Calculated properties

Crystal & Symmetry & System & lab value & Theory & Calculated band gap [eV] \\
\hline
cubic gallium(III) arsenide & - & sheared by +3% between the [110] and [001] axes & unstrained GaAs (F-43m): band gap 1.43 eV (bulk) & GGA-PBEsol & 0.3 \\
LiZn3B & P6/mmm & at 6 GPa & - & LDA & 0.0 \\
ZnMn₂Te₄ & #227 & - & - & GGA-PBEsol & 0.0 \\
Li₂MnCl₄ & #69 & - & - & GGA-PBEsol & 2.4 \\
cubic barium titanium oxide & - & - & band gap 3.41 eV (thermal gap from high-temperature equilibrium conductivity (above 600 C), conductivity minimum vs PO2) & GW (G0W0 from PBE) & 3.0 \\
ScGaN₂ & #12 & - & - & GGA-PBE & 1.2 \\
ZrAsBr & - & 2D form, strained +1% along both in-plane axes & - & HSE06 & 2.6 \\
V3Ge & Pm-3n & on the lattice of V3Sn & unstrained V3Ge (Pm-3n): band gap 0 eV (a metal, no gap) & LDA (VWN) & 0.0 \\
CdHgBe2S4 & P3m1 & +1.5% uniaxial strain along [0001] & - & TASK & 1.8 \\
tantalum(V) oxide & #65 & - & Ta2O5 (phase not stated): band gap 4.0 eV (n-type) & r2SCAN+rVV10 & 2.6 \\
Ag₂Ga₂SeS₃ & #1 & +2.4% (001) biaxial strain, out-of-plane dimension fixed & - & WC & 0.0 \\
bismuth(III) telluride & - & 2D form, strained +2% along both in-plane axes & - & PBE+D3 & 0.8 \\
WMoO₆ & #26 & ε_[010] = +0.5%, uniaxial & - & rVV10 & 1.6 \\
Rb₂WTlF₆ & #225 & - & - & r²SCAN & 0.0 \\
MoSeTe & - & sheet & - & HSE06@PBE & 1.6 \\
TaTiSi₂ & #166 & - & - & revPBE & 0.0 \\